Calculated properties

alpha-lead difluoride (Pnma); r2SCAN; V/N: 16.0 Å3/atom [experiment: volume = 15.91 Å³/atom (diffraction)]
TaNb$_{14}$Zn (P4/mmm); r2SCAN; V/N: 17.8 Å3/atom
YZrBi (P4/nmm); r2SCAN+rVV10; V/N: 26.4 Å3/atom
V$_4$GaC$_2$S (P-6m2); r2SCAN; V/N: 11.5 Å3/atom
cubic sodium hexahydroaluminate; r2SCAN; V/N: 11.3 Å3/atom [experiment: Na3AlH6 (P21/c): volume = 10.59 Å³/atom (diffraction)]
CuMgPt$_2$O$_6$ (Cmmm); r2SCAN; V/N: 10.8 Å3/atom
Mn$_2$(PO$_4$)(P$_2$O$_7$) (P-1); r2SCAN+U; V/N: 11.9 Å3/atom
Na5NpO4 (C2/m); r2SCAN; V/N: 16.9 Å3/atom